| compound | space group | system | method | remark | result | measured |
|---|---|---|---|---|---|---|
| Ge5SSe2Te2 | Cm | - | PET-MAD-S 1.6 (machine-learned potential) | - | Hill shear modulus 21.07 GPa; VRH Young's modulus 51.14 GPa; ν (Hill average) 0.213; speed of sound (longitudinal, polycrystalline) 3.283 km s⁻¹; v_t (polycrystal) 1.982 km s⁻¹; Debye temperature from elastic constants 223.0 K | - |
| Ge5S2Se2Te | R3m, #160 | - | r2SCAN | - | lowest optical phonon frequency at Γ (imaginary shown as negative) 35.98 cm^-1 | - |
| ordered AlP0.5Sb0.5 | P3m1, #156 | at 2 GPa | r2SCAN | - | volume per atom 24 Å³ per atom | - |
| RbK2InCl4 | P2/m | - | PET-OMAD-S (machine-learned potential) | - | volume per atom 32 Å³ per atom | - |
| scandium titanium nitride (Sc2TiN2) | R-3m, #166 | - | PET-MAD-S 1.6 (machine-learned potential) | without LO-TO splitting | top zone-centre optical mode 538 cm^-1 | - |
| zinc cadmium hafnium oxide (ZnCdHfO4) | Amm2, #38 | - | M11-L | doubtful | direction-averaged hole mass m_h (harmonic mean) 1.830 mₑ | - |
| cesium zinc tin silicide (Cs4Zn2SnSi) | Amm2, #38 | - | r2SCAN | - | volume per atom 41 Å³ per atom | - |
| CsCl-type RuZr | - | - | PET-OMat-S (machine-learned potential) | - | volume per atom 17 Å³ per atom | volume = 17.16 Å³/atom (diffraction) |
| silver indium gallium telluride (Ag2InGaTe4) | I-4, #82 | - | PBEsol | without LO-TO splitting | top zone-centre optical mode 194 cm^-1 | - |
| In4AlSb3P2 | Cm, #8 | - | r2SCAN | - | a-axis lattice constant 22.71 Å; lattice parameter b 4.401 Å; lattice parameter c 6.207 Å; mass per unit volume 5.074 g/cm³; average nearest-neighbor distance 2.582 Å; β angle of the conventional unit cell 105.5 deg | - |
| Pd5Sn | R32 | - | r2SCAN | - | volume per atom 16 Å³ per atom | - |
| AlGaV2O8 | C2/m | - | PBEsol | doubtful | CBM effective mass 4.68 mₑ | - |
| As2GaN3 | P3m1, #156 | - | r2SCAN | - | mass per unit volume 4.393 g/cm³; average nearest-neighbor distance 1.925 Å; a-axis lattice constant 3.073 Å; average nearest-neighbor distance at the 4-coordinate As site 2.265 Å | - |
| NiRhAl3 | Cmcm | - | PBEsol | - | bulk modulus 163 GPa | - |
| Lu2Sc2S4Br3Cl | Fmm2 | - | r2SCAN | - | CBM effective mass 1.60 mₑ | - |
| intermetallic Ca2Rh3Al | R-3m, #166 | - | PBEsol | - | density of states N(E) averaged over approximately E_F ± 0.2 eV 0.513 states/eV per atom; Hill shear modulus 47.88 GPa; VRH Young's modulus 126.5 GPa; elastic modulus C11 199.4 GPa; elastic modulus C12 82.68 GPa; elastic modulus C13 75.47 GPa | - |
| HfSSe | P-3m1, #164 | - | rVV10 | without LO-TO splitting | top zone-centre optical mode 304 cm^-1 | - |
| intermetallic HfRuRhAl | F-43m, #216 | - | r2SCAN | - | volume per atom 15 Å³ per atom | - |
| intermetallic V2Cu3Ir3 | P-6m2, #187 | - | PBEsol | without LO-TO splitting | top zone-centre optical mode 294 cm^-1 | - |
| intermetallic Ru5PtAl6 | C2/m, #12 | - | r2SCAN | - | E_form -0.8 eV per atom | - |
| Fe2NiB2 | P2/m | - | HSE06 | - | theoretical band-gap energy 0.0 eV | - |
| ScAsO3 | R3m, #160 | - | LDA | - | average high-frequency dielectric constant 4.185; isotropically averaged refractive index n(λ → ∞) 2.046; birefringence Δn (n_e − n_o) -0.142 | - |
| ScAlWO6 | P-31c | - | PBEsol | - | bulk modulus 183 GPa | - |
| intermetallic Ta2CuPdAl2 | C2/m, #12 | - | HSE06 | - | volume per atom 15 Å³ per atom | - |